compound & symmetry & system & method & remark & result & experiment \\
\hline
spinel Y$_{2}$MgS$_{4}$ & - & - & r²SCAN & - & electron effective mass m$_{n}$* (density of states) 0.47 mₑ; effective DOS N$_{c}$ (T = 300 K) 8e+18 cm⁻³; E$_{CB2}$ − E$_{CB1}$ 0.41 eV; hole eff. mass 1.3 mₑ; density-of-states mass m$_{d}$* for holes 3.0 mₑ; hole effective density of states (Nv) at 300 K 1.3e+20 cm⁻³ & - \\
V$_{6}$RuIr$_{5}$ & Cmmm, orthorhombic & 193Ir Mössbauer spectrum & r²SCAN & - & average Mössbauer isomer shift (IS) referenced to iridium metal 1.37 mm/s & - \\
GaTeI$_{7}$ & Pc, monoclinic & - & r2SCAN+rVV10 & - & heat of formation -0.31 eV atom⁻¹ & - \\
PdSnS$_{4}$ & P2/m, monoclinic & - & r2SCAN+rVV10 & - & electron effective mass m* 0.49 mₑ & - \\
K$_{2}$AgNpO$_{6}$ & I4/mmm, tetragonal & - & r2SCAN shifted to the HSE06 gap & Its Ag is formally divalent, but has no moment here. Opposed spins weren't tried, and may lie lower and have a far wider gap, so this state and its values may be false & calculated E$_{onset}$ − E$_{g}$ 0.07 eV; photon energy at which the direct absorption coefficient reaches 10 μm⁻¹ 2.22 eV; α$_{direct}$ at λ = 589 nm 0.59 per μm; ideal solar cell efficiency for a 0.5 μm thick absorber with direct absorption only 19.7 % & - \\
RbK₂MoO₄ & Fmm2, no. 42 & - & r2SCAN+U & - & heat of formation -1.96 eV atom⁻¹ & - \\
MgAg2Au8 & C2/m & - & r²SCAN & - & L* value 91; a* (CIELAB colour) -3; CIE b* 31; C*$_{ab}$ 32 & - \\
Er$_{2}$RhSi$_{3}$ & P6$_{3}$/mmc, hexagonal & - & r²SCAN & - & V/N 18.4 A^3/atom & volume 18.42 Å³/atom (diffraction) \\